ordered Cs0.5Li0.5CuBr2 [I222], (010) surface plane, 12.5 Å thick layer / HSE06 / ionization potential 6.53 eV
MgCd2O3 [Cc], (010) surface plane, 15.6 Å thick layer / HSE06 / ionization potential 6.42 eV
HgGeSe [P21/m], (100) surface plane, 3.9 Å thick layer / r²SCAN (remark: doubtful: this method may have relaxed the cell to another structure than the given one) / ionization potential 5.20 eV
ordered PbS0.6Se0.4 [C2/m], (110) surface plane, 8.0 Å thick layer / EV93 / ionization potential 4.27 eV
ordered In0.4Ga0.6As0.2Sb0.8 [R3m], (11-20) surface plane, 4.4 Å thick layer / HSEsol / ionization potential 5.31 eV
ordered Ga0.6Al0.4P0.8Sb0.2 [Imm2], (010) surface plane, 7.9 Å thick layer / HSE06 / ionization potential 5.16 eV
SrCa2N2 [P-3m1], (11-20) surface plane, 7.9 Å thick layer / r2SCAN+rVV10 / ionization potential 2.82 eV
Hf2PtSe4Te2, sheet / HSE06 (remark: doubtful) / ionization potential 5.16 eV
ordered Hf0.8Ti0.2S0.2Se1.8, two-dimensional structure / rSCAN / ionization potential 5.95 eV
MgCd2S3 [Cmc21], (010) surface plane, 3.5 Å thick layer / HSE12s / ionization potential 6.67 eV
Ge2Si5C [Cm], (010) surface plane, 7.3 Å thick layer / r²SCAN / ionization potential 4.91 eV
wurtzite manganese telluride, (11-20) surface plane, 4.4 Å thick layer / PBEsol (remark: not the ground state) / ionization potential 4.78 eV; vs lab value: MnTe (P63mc): ionisation energy 5 eV (film, UPS work function plus XPS valence-band maximum)
corundum-type indium sulfide, (10-10) surface plane, 5.7 Å thick layer / r2SCAN+D4 / ionization potential 6.77 eV
InSbSe3 [Pnma], (100) surface plane, 10.1 Å thick layer / PBEsol / ionization potential 5.62 eV
Tl4InBr5 [I4/m], (110) surface plane, 22.0 Å thick layer / r2SCAN+SOC / ionization potential 5.21 eV
K2OsO2Cl4 [I4/mmm], (101) surface plane, 21.7 Å thick layer / LDA / ionization potential 6.04 eV
GaAl2P3 [C2221], (110) surface plane, 5.2 Å thick layer / mBEEF / ionization potential 6.22 eV
CdAs2 [P41212], (001) surface, 10.3 Å film / HSE06 / ionization potential 4.90 eV
VAlO3 [P21/m], (100) surface plane, 14.7 Å thick layer / HSE06 (remark: not the ground state) / ionization potential 6.17 eV
BiSb2GaTe6 [Cm], two-dimensional structure, layer count 3 / rVV10 (remark: doubtful) / ionization potential 4.96 eV
In3Ga2As4Sb [Cm], (010) surface, 8.5 Å film / HISS / ionization potential 5.51 eV
ordered In0.25Al0.75Sb [R3m], (11-20) surface plane, 4.4 Å thick layer / HSE06 / ionization potential 5.47 eV
Cs4CrTe4 [I-42m], (110) surface plane, 15.9 Å thick layer / r²SCAN / ionization potential 3.74 eV
ordered Cd0.5Zn0.5S [Cm], (010) surface plane, 3.9 Å thick layer / PBEsol / ionization potential 5.99 eV
Ge9C [Imm2], (100) surface plane, 3.8 Å thick layer / vdW-DF2 / ionization potential 5.18 eV
KFeMo2O8 [P-3m1], (10-10) surface plane, 14.8 Å thick layer / LDA+U / ionization potential 5.37 eV
Cs2IrFCl5 [I4mm], (100) surface, 10.7 Å film / HSE03 (remark: doubtful: this k-mesh is coarse for a metal) / ionization potential 6.82 eV
KCuTe [P63/mmc], (11-20) surface, 4.4 Å film / PBEsol / ionization potential 3.98 eV
Mn2NiO8 [P-3], sheet, 1 layer / r²SCAN / ionization potential 8.16 eV
MgTiN2 [R-3m], (11-20) surface plane, 7.5 Å thick layer / r2SCAN+D3(BJ)-ATM / ionization potential 4.22 eV
TlI-type thallium bromide, two-dimensional structure, 1 monolayer / rev-vdW-DF2 / ionization potential 5.47 eV
Mg3SSe2 [Immm], (100) surface plane, 7.6 Å thick layer / EV93 / ionization potential 4.86 eV